La₂Co₄ZnGe₃ (P-4m2); MACE-MPA-0 (machine-learned potential); enthalpy of formation: -0.48 eV per atom
Ag₃AuTe₂ (R32); DFT-LDA (remark: doubtful: it includes the strain energy of another functional's geometry); enthalpy of formation: 0.13 eV per atom
HfNi2Si2 (I4/mmm); TM; enthalpy of formation: -0.86 eV per atom
AlO (I4/mmm); MACE-MPA-0+D3(BJ) (machine-learned potential); enthalpy of formation: -2.53 eV per atom
CuIn₂PSe₂ (I-4m2); PET-OMAD-S (machine-learned potential); enthalpy of formation: -0.34 eV per atom
BaSrSnO₄ (Cmcm); optB88-vdW (remark: doubtful: it includes the strain energy of another functional's geometry); enthalpy of formation: -2.67 eV per atom
CaAg₂Ga₃ (P6/mmm); DFT-LDA; enthalpy of formation: -0.32 eV per atom
Ag₃O (P-31m); optB88-vdW; enthalpy of formation: -0.18 eV per atom
Fr₂RbBiH₃F₃ (Fmm2); PBEsol+SOC (remark: doubtful: it includes the strain energy of another functional's geometry); enthalpy of formation: -1.26 eV per atom
LiGaC (F-43m); PET-OMat-S (machine-learned potential); enthalpy of formation: 0.10 eV per atom
Rb2ScGaBr6 (R-3); r²SCAN; enthalpy of formation: -1.83 eV per atom
OsPdBi (F-43m); PBEsol+SOC; enthalpy of formation: 0.90 eV per atom
ordered BaRhSi₁.₅Ge₁.₅ (C2); BEEF-vdW; enthalpy of formation: -0.52 eV per atom
cubic Ca₂Si; GGA-PBEsol; enthalpy of formation: -0.46 eV per atom; vs experimental value: Ca2Si (Pnma): formation enthalpy -168 kJ/mol (powder, 298 K, Knudsen effusion mass spectrometry and microbalance)
NaAgSe (Cmme); TM (remark: doubtful: it relaxed to a cell whose proportions differ from the given one's by over 8%); enthalpy of formation: -0.47 eV per atom
ordered Mg₂Ta₀.₅Nb₀.₅N₃ (C2); rVV10; enthalpy of formation: -1.18 eV per atom
ordered Hf₀.₅Zr₁.₅P (I4mm); GGA-PBEsol; enthalpy of formation: -1.07 eV per atom
YCuC₂ (Amm2); HSE (remark: doubtful: it includes the strain energy of another functional's geometry); enthalpy of formation: -0.04 eV per atom
KSrSb (P4/nmm); PET-OMat-S (machine-learned potential); enthalpy of formation: -0.75 eV per atom
RbAu₂PS₄ (I222); MACE-MPA-0 (machine-learned potential); enthalpy of formation: -0.46 eV per atom
Ta₂AlSn₃ (Fmm2); r²SCAN; enthalpy of formation: 0.09 eV per atom
ordered Mg₀.₂Cd₀.₆Zn₀.₂Te (R3m); PET-OMat-S (machine-learned potential); enthalpy of formation: -0.54 eV per atom
HfMoB₄ (Immm); BEEF-vdW; enthalpy of formation: -0.68 eV per atom
TaRe₂MoP₄ (P3m1); HSE; enthalpy of formation: -0.54 eV per atom
PdZn₅ (P-62m); DFT-LDA; enthalpy of formation: -0.25 eV per atom
Sc₂Zn₃Ge (R-3m); AM05; enthalpy of formation: -0.44 eV per atom
CsRbNaP (P6₃mc); r²SCAN; enthalpy of formation: -0.35 eV per atom
TaVAl (Imma); MACE-MPA-0 (machine-learned potential); enthalpy of formation: -0.21 eV per atom
Sc2IrCu (Fm-3m); HSE (remark: doubtful: it includes the strain energy of another functional's geometry); enthalpy of formation: -0.79 eV per atom
YK₂BiSeS₃ (Pm); PET-OMAD-S (machine-learned potential); enthalpy of formation: -1.36 eV per atom
TiAu2Cd (Fm-3m); r²SCAN; enthalpy of formation: -0.34 eV per atom
ordered AlTa₀.₅Nb₀.₅Se₄ (Immm); r²SCAN-L; enthalpy of formation: -0.72 eV per atom